DFT results

Crystal  Symmetry  Case  Method  Volume [Å³ per atom]  lab value
ordered TiS0.5Se1.5  #6  +1.5% uniaxial strain parallel to [100]  BEEF-vdW  23.5  -
VSSe  #186  -  r2SCAN+D3(BJ)  19.0  -
Sr2P2O2S3  #12  -  MACE-MPA-0 (machine-learned potential)  20.3  -
GaZn2Ca3  #123  -  HSE06  25.3  -
AgIr2Mg3  #123  -  HSE06  15.7  -
rutile HfO2  #136  (001)-plane biaxial strain: +1%  PET-OMat-S (machine-learned potential)  12.9  unstrained HfO2 (P21/c): volume 11.53 Å³/atom (diffraction)
In5AlSb4As2  P3m1  -  r2SCAN+D3(BJ)  31.5  -
AuCuDy2  #225  -  HSE06  22.4  -
MoAs  #129  -  rSCAN  15.6  -
Al2Cu3Co  #65  -  SevenNet-0 (machine-learned potential)  12.4  -
ordered Zn0.5Hg0.5S  #31  (001)-plane biaxial strain: -1.5%  Stillinger-Weber (force field)  24.4  -
LuSbO4  #15  -  PBEsol  11.9  -
ZrTiS4  P-1  -  GFN1-xTB (tight binding)  18.8  -
CdCN2  #166  -  PET-OMat-S (machine-learned potential)  13.7  volume 13.10 Å³/atom (diffraction)
InAgAu4  #12  -  LDA  17.2  -
AgBS2  #9  4 GPa  r²SCAN  17.7  -
NiCuAg8  #65  (001)-plane biaxial strain: +1.5%  PBEsol  15.6  -
HgCdSeTe  #6  -  HSE06  32.2  -
InAg2Ba2  #71  -  HSE06  32.4  -
CuRuNbHf  #47  -  PBEsol  15.8  -
Pb3Sn3C4Ge2  #8  -  PBEsol  20.8  -
AuNbBaAs2  #119  -  MACE-MPA-0 (machine-learned potential)  24.5  -
AuNb  #67  -  r²SCAN  17.7  -
MoNb3  #71  -  OFR2  17.0  -
PdCaSr2Ba  #123  -  MACE-MPA-0 (machine-learned potential)  44.4  -
ordered In0.25Al0.75N  #156  (0001)-plane biaxial strain: +2.4%  WC  12.2  -
LuCsTe2  #166  -  AM05  36.9  -
CaLaS2  P4/mmm  -  r²SCAN  24.5  -
GeSb2Se4  R-3m  -1.5% uniaxial strain along [0001]  rVV10  26.7  -
stannite-type ZnCu2SiTe4  -  +1.5% uniaxial strain parallel to [110]  r²SCAN  26.8  -
beta-Li3Sb  -  -  SevenNet-0 (machine-learned potential)  17.5  volume 17.64 Å³/atom (diffraction)
MoAu2Cu  P4mm  -  LDA  14.8  -